DFT results

brucite MDH (space group P3̄m1, No. 164) was studied in vdW-DF3-opt2, Reuss's bound, as under hydrostatic pressure, where its bulk modulus equals 48 GPa. When it is measured, the bulk modulus is 41.5 GPa (brucite, 298 K).

Within vdW-DF3-opt2, α-manganese(II) molybdate is found to have a spin magnetic moment of Mn of 3.88 μB.

Within revPBE+D3, SCOC (space group I4/mmm, No. 139) is found to have a spin magnetic moment of Cu of 0.00 μB. In the lab, it shows an ordered moment of 0.34 μB (K2NiF4 type, single crystal, for Cu, 10 K, neutron diffraction).

zinc-blende GaSb (space group F-43m) (on the r2SCAN+rVV10 structure) was studied in HSE06 (remark: on the structure from r²SCAN+rVV10, of the electrons alone, at long wavelengths), where its refr. index equals 3.70 and its Δn equals 0.000. In experiments on it, the refractive index is 3.8 (optical region).

GdFeO3-type barium zirconium trisulfide was studied in BLYP, where its optical permittivity ε_opt equals 8.97.

Within revPBE, chalcopyrite zinc germanium diphosphide (space group I4̄2d, No. 122) is found to have an ε(0) of 14. As measured, it has a static permittivity of 11.48 (chalcopyrite).

Within vdW-DF-cx, α-bismuth orthotantalate is found to have a volume of 14 Å³ per atom. Experiment gives it a volume of 13.72 Å³/atom (diffraction).

Within r2SCANh, chalcopyrite CuInS2 (space group I-42d) is found to have a volume of 21 Å³ per atom. Measurements on it find a volume of 21.22 Å³/atom (diffraction).

hexagonal lutetium manganite (space group P6₃cm, No. 185) was studied in optB88-vdW, where its cell parameter a equals 6.018 Å and its lattice parameter c equals 11.474 Å. Measurements on LuMnO3 (P63cm) find a = 6.042, c = 11.37 Å (hexagonal).

manganomanganic oxide (space group I4₁/amd, No. 141) was studied in revPBE+D3 (remark: D3 may have made this false; the highest polar mode's), where its TO phonon frequency at Γ equals 562 cm⁻¹.

Within r2SCAN+D3, ZnAl2O4 spinel (space group Fd-3m) is found to have an elastic tensor component C33 of 310 GPa, an elastic tensor component C44 of 150 GPa and an elastic tensor component C66 of 150 GPa. When ZnAl2O4 (Fd-3m) is measured, the C44 is 139 GPa (spinel, single crystal, 298 K, Brillouin scattering).

tetragonal calcium wolframate was studied in r2SCAN+D3 (remark: the highest polar mode's), where its TO phonon frequency at Γ equals 797 cm⁻¹.

Within r2SCANh, Na₃Li(SO₄)₂·6H₂O (space group R3c, No. 161) is found to have a shear modulus (isotropic average) of 16.3 GPa, a polycrystalline Young's modulus E of 42.2 GPa, a ν_iso of 0.295, an elastic tensor component C11 of 58.2 GPa, an elastic tensor component C12 of 23.8 GPa and an elastic tensor component C13 of 21.4 GPa.

titanium(III) nitride was studied in PBEsol, where its cell parameter a equals 4.204 Å. As measured, it has a = 4.235 Å (powder X-ray diffraction).

Within r2SCAN+rVV10, C15 LuFe₂ (space group Fd3̄m, No. 227) is found to have a volume of 15 Å³ per atom.

Within r2SCAN, Ba₂Cu₃O₄Cl₂ (space group I4/mmm, No. 139) is found to have a formation energy of -1.8 eV per atom.

Within BEEF-vdW, NaYTe₄O₁₀ (space group P4₂/nbc, No. 133) is found to have a formation energy of -1.6 eV per atom.

Within HSE06 with spin-orbit coupling, SrCd₂Sb₂ (space group P3̄m1, No. 164) (on the r2SCAN+rVV10 structure) is found to have a calculated energy band gap of 0.4 eV.

Within rVV10, kagome Fe₃Sn₂ is found to have a spin magnetic moment of Fe of 2.13 μB. In experiments on Fe3Sn2 (R-3m), the ordered moment is 2.1 μB (single crystal, for Fe, 5 K, saturation magnetization per Fe).

tetraboron carbide (space group Cm, No. 8) was studied in revTPSS, where its volume equals 7 Å³ per atom.

Within LDA, monoclinic zinc tungsten oxide is found to have a formation energy of -2.2 eV per atom. Measurements on ZnWO4 (P2/c) find a formation enthalpy of -1231 kJ/mol (298 K, Kubaschewski's thermochemical tables).

beta-HfB₂O₅ was studied in LAK, where its calculated min. direct gap equals 5.16 eV.

elemental silicon (on the r2SCAN structure) was studied in QSGW with the vertex, where its calculated energy band gap equals 1.3 eV. In the lab, it shows a band gap of 1.12 eV (cubic, 298 K).

Within RPBE, fct iron platinum is found to have a spin magnetic moment of Fe of 3.07 μB and a spin magnetic moment of Pt of 0.38 μB. When it is measured, the ordered moment is 2.8 μB (for Fe, by neutron diffraction, on a bulk sample).